Crystal & Space group & Case & Method & Remark & Atomic volume [Å³/atom] & experimental value \\
\hline
BaAuZnIn & R3m & - & PBEsol & - & 27 & - \\
ordered Zn1.5Hg0.5WO4 & No. 1 & ε_[001] = +1.2%, uniaxial & PBEsol & - & 14 & - \\
MnGaSi & I4/mmm & - & PET-OMat-S (machine-learned potential) & - & 14 & - \\
ZrTa3Si4Te4 & No. 107 & biaxial ε∥ = +2.4%, (001) plane & r2SCAN+D3(BJ)-ATM+SOC & - & 22 & - \\
TaNb2 & No. 65 & - & HSE06 & - & 18 & - \\
In2Ga4NP4As & No. 1 & biaxial ε∥ = -1%, (100) plane & PET-OMAD-S+D3(BJ) (machine-learned potential) & - & 20 & - \\
Ba2Au2Sn & No. 71 & biaxial ε∥ = +1.5%, (100) plane & HSE06 & - & 31 & - \\
Te2P2Se & No. 12 & - & r2SCAN+D3(BJ) & - & 24 & - \\
wurtzite magnesium telluride & No. 186 & - & LAK & - & 35 & volume 32.42 Å³/atom (diffraction) \\
HfVTi2N4 & No. 25 & - & r2SCAN+D3(BJ)+SOC & - & 10 & - \\
InWN3 & P21/m & - & PBEsol & - & 15 & - \\
ZnSe & R3m & -2% biaxial strain in the (0001) plane & PET-OMat-S (machine-learned potential) & - & 23 & unstrained ZnSe (F-43m): volume 22.55 Å³/atom (diffraction) \\
Ca2AuSb & P4/mmm & - & LDA & - & 24 & - \\
In6As5Sb & No. 115 & - & r2SCAN+D3(BJ)-ATM & - & 29 & - \\
AlBAs2 & No. 160 & - & LDA & - & 18 & - \\
NbMoW & No. 74 & - & PET-MAD-S 1.6 (machine-learned potential) & - & 17 & - \\
KSrI3 & No. 63 & under 2 GPa & r2SCAN & - & 40 & - \\
TiSnS4 & No. 82 & - & PET-OMat-S (machine-learned potential) & - & 29 & - \\
ordered PbGe1.5Si1.5 & No. 38 & - & SevenNet-0 (machine-learned potential) & doubtful: it relaxed to a cell whose proportions differ from the given one's by over 8% & 27 & - \\
Co2Fe3 & No. 12 & biaxial ε∥ = -2.4%, (001) plane & HSE06 & - & 12 & - \\
Mg5ZnO6 & P4/mmm & +2% biaxial strain in the (001) plane & rigid-ion Morse (force field) & - & 10 & - \\
Nb2SbAu9 & No. 164 & - & PBEsol & - & 18 & - \\
Co3Al2Si & No. 123 & - & HSE06 & - & 11 & - \\
LiMgAs & F-43m & - & PET-OMat-S (machine-learned potential) & - & 20 & - \\